Simulation summary

HSEsol predicts that Sb₄Se₂S₃ (space group No. 15) has an onset of strong absorption (10 per μm) of 1.792 eV, a reflectance at 589 nm of 36.22 %, a refractive index at 589 nm of 3.892, a refractive index at 193 nm of 1.613 and an extinction coefficient at 193 nm of 2.008.
HLE17 gives CO (space group No. 62) (at a pressure of 0.5 GPa) an onset of strong absorption (10 per μm) of 6.869 eV, a reflectance at 589 nm of 2.525 %, a refractive index at 589 nm of 1.378, an extinction coefficient at 589 nm of 0.000, a refractive index at 193 nm of 1.631 and an extinction coefficient at 193 nm of 0.001. In experiments on CO (P213), the refractive index is 1.3 (film, at 632.8 nm, 20 K, laser interferometry).
OFR2 predicts that AuCl₃ (space group No. 14) (sheared by +3% between the [001] and [010] axes) has an onset of strong absorption (10 per μm) of 1.692 eV, a reflectance at 589 nm of 27.79 %, a refractive index at 589 nm of 2.408, an extinction coefficient at 589 nm of 1.313, a refractive index at 193 nm of 1.792 and an extinction coefficient at 193 nm of 0.316.
HLE17 gives Fr₂NiH₄ (space group No. 139) an onset of strong absorption (10 per μm) of 4.402 eV, a reflectance at 589 nm of 7.799 %, a refractive index at 589 nm of 1.775, an extinction coefficient at 589 nm of 0.001, a refractive index at 193 nm of 1.618 and an extinction coefficient at 193 nm of 0.223.
DFT-r2SCAN predicts that CaAgSb (space group No. 62) (+0.5% equibiaxial strain in (001)) has an onset of strong absorption (10 per μm) of 1.593 eV, a reflectance at 589 nm of 45.07 %, a refractive index at 589 nm of 4.565, an extinction coefficient at 589 nm of 1.508, a refractive index at 193 nm of 1.335 and an extinction coefficient at 193 nm of 1.674.
EV93 predicts that Sr2ZnPBi (space group Cmc21) (at 4 GPa) has an onset of strong absorption (10 per μm) of 1.693 eV, a reflectance at 589 nm of 39.26 %, a refractive index at 589 nm of 4.156, an extinction coefficient at 589 nm of 0.884, a refractive index at 193 nm of 1.265 and an extinction coefficient at 193 nm of 1.898.
DFT-PBEsol gives Ta₂O₅ (space group No. 62) an onset of strong absorption (10 per μm) of 3.746 eV, a reflectance at 589 nm of 14.98 % and an extinction coefficient at 589 nm of 0.000.
DFT-r2SCAN gives KAgC₂N₂ (space group No. 166) an onset of strong absorption (10 per μm) of 3.788 eV, a reflectance at 589 nm of 6.671 %, a refractive index at 589 nm of 1.696, an extinction coefficient at 589 nm of 0.000, a refractive index at 193 nm of 1.647 and an extinction coefficient at 193 nm of 0.380. Experimentally, KAgC2N2 (P-31c) has a refractive index of 1.6035 (at 589 nm, greatest principal value).
DFT-HSE06 predicts that MgZnGa₂Al₂O₈ (space group No. 44) (-1% equibiaxial strain in (001)) has an onset of strong absorption (10 per μm) of 6.377 eV, a reflectance at 589 nm of 7.168 %, a refractive index at 589 nm of 1.731, an extinction coefficient at 589 nm of 0.000, a refractive index at 193 nm of 1.958 and an extinction coefficient at 193 nm of 0.159.
DFT-r2SCAN predicts that Li₂Ge₂S₃ (space group No. 12) (using the Li₂Ge₂Se₃ cell parameters) has an onset of strong absorption (10 per μm) of 1.976 eV, a reflectance at 589 nm of 32.85 %, a refractive index at 589 nm of 3.586, an extinction coefficient at 589 nm of 0.573, a refractive index at 193 nm of 1.668 and an extinction coefficient at 193 nm of 1.570.
WC predicts that Ruddlesden-Popper Ba2ZrO4 (space group I4/mmm) (+3% uniaxial strain along [001]) has an onset of strong absorption (10 per μm) of 4.119 eV, a reflectance at 589 nm of 14.85 %, a refractive index at 589 nm of 2.254, an extinction coefficient at 589 nm of 0.000, a refractive index at 193 nm of 2.174 and an extinction coefficient at 193 nm of 1.077.
TASK gives beta-CsSnBr₃ an onset of strong absorption (10 per μm) of 2.751 eV, a reflectance at 589 nm of 16.94 %, a refractive index at 589 nm of 2.368, an extinction coefficient at 589 nm of 0.247, a refractive index at 193 nm of 1.258 and an extinction coefficient at 193 nm of 0.685.
GW (G0W0@r2SCAN) predicts that Sc₃GaO₆ (space group No. 146) has an onset of strong absorption (10 per μm) of 6.929 eV, a reflectance at 589 nm of 10.49 %, a refractive index at 589 nm of 1.958, an extinction coefficient at 589 nm of 0.000, a refractive index at 193 nm of 2.462 and an extinction coefficient at 193 nm of 0.000.
DFT-PBEsol predicts that Cd₃HgS₄ (space group No. 38) (-0.75% equibiaxial strain in (010)) has an onset of strong absorption (10 per μm) of 2.320 eV, a reflectance at 589 nm of 22.41 %, a refractive index at 589 nm of 2.744, an extinction coefficient at 589 nm of 0.360, a refractive index at 193 nm of 2.346 and an extinction coefficient at 193 nm of 1.546.
TASK gives AgCuO₂ (space group No. 14) (remark: doubtful: so small a gap may close between the k-points) an onset of strong absorption (10 per μm) of 0.584 eV, a reflectance at 589 nm of 47.27 %, a refractive index at 589 nm of 2.785, an extinction coefficient at 589 nm of 2.608, a refractive index at 193 nm of 1.509 and an extinction coefficient at 193 nm of 1.019.
DFT-r2SCAN predicts that Ca₃In₂O₆ (space group No. 139) (at a pressure of 12 GPa) has an onset of strong absorption (10 per μm) of 4.778 eV, a reflectance at 589 nm of 11.36 %, a refractive index at 589 nm of 2.017, an extinction coefficient at 589 nm of 0.000, a refractive index at 193 nm of 2.462 and an extinction coefficient at 193 nm of 0.667.
DFT-r2SCAN gives BaGeAs₂O₈ (space group No. 12) (+0.8% equibiaxial strain in (001)) an onset of strong absorption (10 per μm) of 5.124 eV, a reflectance at 589 nm of 8.633 %, a refractive index at 589 nm of 1.832, an extinction coefficient at 589 nm of 0.000, a refractive index at 193 nm of 2.126 and an extinction coefficient at 193 nm of 0.465.
DFT-r2SCAN gives CaNbVO6 (space group Cm) (+3% shear strain between [010] and [100]) an onset of strong absorption (10 per μm) of 3.067 eV, a reflectance at 589 nm of 17.09 %, a refractive index at 589 nm of 2.409, an extinction coefficient at 589 nm of 0.000, a refractive index at 193 nm of 2.033 and an extinction coefficient at 193 nm of 1.259.
HSE06+D3 gives BNH5Br (space group Cmc21) (on the lattice of BNH5Cl) an onset of strong absorption (10 per μm) of 7.298 eV, a reflectance at 589 nm of 6.607 %, a refractive index at 589 nm of 1.692, an extinction coefficient at 589 nm of 0.000, a refractive index at 193 nm of 1.988 and an extinction coefficient at 193 nm of 0.000.
HSE06+D3(BJ) predicts that SO₃ (space group No. 14) (+2% equibiaxial strain in (001)) has an onset of strong absorption (10 per μm) of 8.344 eV, a reflectance at 589 nm of 5.622 %, a refractive index at 589 nm of 1.622, an extinction coefficient at 589 nm of 0.000, a refractive index at 193 nm of 1.791 and an extinction coefficient at 193 nm of 0.000.
LAK predicts that beta-NaFeO2-type MgSiN₂ has an onset of strong absorption (10 per μm) of 6.415 eV, a reflectance at 589 nm of 10.76 %, a refractive index at 589 nm of 1.976, an extinction coefficient at 589 nm of 0.000, a refractive index at 193 nm of 2.667 and an extinction coefficient at 193 nm of 0.152.
DFT-PBEsol gives Ca2Ga2O5 (space group Ima2) (-1.2% uniaxial strain along [010]) an onset of strong absorption (10 per μm) of 4.313 eV, a reflectance at 589 nm of 12.22 %, a refractive index at 589 nm of 2.075, an extinction coefficient at 589 nm of 0.000, a refractive index at 193 nm of 2.415 and an extinction coefficient at 193 nm of 0.756.
DFT-PBEsol gives WO₃ (space group No. 182) (using the TeO₃ cell parameters) an onset of strong absorption (10 per μm) of 2.115 eV, a reflectance at 589 nm of 37.85 %, a refractive index at 589 nm of 4.150, an extinction coefficient at 589 nm of 0.430, a refractive index at 193 nm of 0.755 and an extinction coefficient at 193 nm of 1.185. As measured, unstrained WO3 (P21/c) has a refractive index of 2.3.
DFT-r2SCAN predicts that Li₂AgF₃ (space group No. 164) (at a pressure of 3 GPa) has an onset of strong absorption (10 per μm) of 4.356 eV, a reflectance at 589 nm of 7.316 %, a refractive index at 589 nm of 1.742, an extinction coefficient at 589 nm of 0.000, a refractive index at 193 nm of 1.629 and an extinction coefficient at 193 nm of 0.689.